Simulation summary

Compound, Symmetry, System, Theory, Remark, Result, experimental value
rhombohedral MoNi4, No. 166, -, EAM (force field), -, average volume per atom 12.1 Å³/atom, MoNi4 (I4/m): volume = 11.66 Å³/atom (diffraction)
orthorhombic NbWRu2Ni2, No. 44, -, HSE, -, average volume per atom 13.6 Å³/atom, -
cubic LaMnO3 (lanthanum manganite), No. 221, -, GGA-PBEsol, -, net magnetic moment μ 0.70 μ_B/atom, -
tetragonal AgNi2VS4, No. 111, ε_biax = -1% in the (001) plane, MACE-MPA-0 (machine-learned potential), -, average volume per atom 20.7 Å³/atom, -
monoclinic RbKS5, No. 8, -, r²SCANh, -, calculated bandgap 2.22 eV, -
La6P2SbAs3, Cm, -, GGA-PBEsol, -, heat of formation -1.48 eV/atom, -
cubic ScPd3B, No. 221, fixed LaPd3B cell, HISS, -, VRH Poisson's ratio 0.455, -
cubic Mg2In6N, No. 225, -, WC, doubtful, "near-Fermi-level density of states (DOS, window half-width ≈ 0.2 eV) 0.328 states/eV per atom", -